First-principles data

At the mTASK level, corundum-type diindium trisulfide ((10-10)-plane biaxial strain: +1%, cell clamped out of plane) shows a computed E_g of 1.71 eV. Experimentally, unstrained In2S3 (I41/amd) has a band gap of 2.12 eV (powder, optical characterisation). According to evGW0@PBEsol, Ga2O3 in Pbcn (+1% uniaxial strain along [001]) has a computed E_g of 4.48 eV. In the lab, unstrained Ga2O3 (C2/m) shows a band gap of 4.85 eV (300 K). At the optPBE-vdW level, GaCl in C2/m (+3.6% shear strain between [100] and [010]) shows a computed E_g of 0.33 eV. At the optPBE-vdW level, A15 Nb3Au shows a computed E_g of 0.00 eV. Experimentally, it has a band gap of 0 eV (a metal, no gap). At the HSE06 level, cubic Mn2CoSn in F-43m shows a computed E_g of 0.00 eV. According to DD-r2SCANH, orthorhombic GaTaO4 (gallium orthotantalate) in Cmmm has a computed E_g of 4.15 eV. Experimentally, GaTaO4 (P2/c) has a band gap of 4.61 eV (powder, diffuse reflectance). According to PBEsol, rhombohedral PtAl4 in R-3m (using the NiAl4 cell parameters) has a computed E_g of 0.00 eV. At the PBEsol level, tetragonal Pd8Ag in I4/mmm shows a computed E_g of 0.00 eV. According to GAM, CaLaLiS3 in C2/m (on the lattice of CaYLiS3) has a computed E_g of 1.67 eV. According to GW (G0W0 from r2SCAN), monoclinic Sr2Ca4TeSe5 in C2 has a computed E_g of 3.65 eV. According to LDA, D03 Fe3Ga (applied [001]–[110] shear of +4.5%) has a computed E_g of 0.00 eV. According to LDA, trigonal Sn2TiS2Se4 in P-3m1 has a computed E_g of 0.16 eV. According to RS-DDH, MgCdTeS in Pm has a computed E_g of 2.24 eV. According to r²SCAN, tetragonal ScSF in P4/nmm has a computed E_g of 1.10 eV. At the BLYP level, Y6CN2O3 in C2/m shows a computed E_g of 0.00 eV. According to HSE06+D3(BJ), 3R-tungsten(IV) selenide ((0001) plane strained biaxially by -0.5%) has a computed E_g of 1.29 eV. Experimentally, unstrained WSe2 (2H, P63/mmc) has a band gap of 1.2 eV. According to HSE06, TaB in Cmcm (+1.5% uniaxial strain along [001], other dimensions held) has a computed E_g of 0.00 eV. Measurements on unstrained TaB (Cmcm) find a band gap of 0 eV (a metal, no gap). At the HSE06 level, tetragonal NbTi3Ge2 in I4mm shows a computed E_g of 0.00 eV. At the PBEsol+DMFT level, FeRhCoSi in F-43m (+2% uniaxial strain along [001]) shows a computed E_g of 0.00 eV. At the LDA level, Zr2SnS5Se in P3m1 shows a computed E_g of 0.34 eV. At the DD-r2SCANH level, rhombohedral Na4RaP2 in R-3m shows a computed E_g of 1.80 eV. At the HSEsol level, tetragonal AuInS2 in P-4m2 shows a computed E_g of 0.19 eV. At the DD-RSH-CAM level, tetragonal Al5P4As in I-4m2 (pressurized to 4 GPa) shows a computed E_g of 2.31 eV. According to B3LYP+SOC, Ba2LaNbO6 in R-3 has a computed E_g of 5.05 eV. At the HSE06 level, rhombohedral Cu2Ni3Sn2 in R-3m shows a computed E_g of 0.00 eV. According to HSE06, orthorhombic NbCu in Cmcm has a computed E_g of 0.00 eV. At the HSE06 level, ScGaAl2N4 in P3m1 (-1% uniaxial strain along [0001]) shows a computed E_g of 4.21 eV. According to HSE06, Cd5HgTe6 in P3m1 has a computed E_g of 1.07 eV. At the PBEsol+D3 level, rock-salt MgSe in Fm-3m shows a computed E_g of 1.81 eV. As measured, MgSe (zinc blende, F-43m) has a band gap of 4.05 eV (300 K). According to LDA, tetragonal HfZrIr2As2 in P-4m2 has a computed E_g of 0.00 eV. At the HSE03 level, trigonal Ti2VAlC2 in P3m1 (using the Ti2NbAlC2 cell parameters) shows a computed E_g of 0.00 eV. According to PBEsol+DMFT, trigonal Sr2CoZnO2Se2 in P3m1 (uniaxially strained by -1.5% along [11-20], zero transverse strain) (remark: not the ground state) has a computed E_g of 2.12 eV.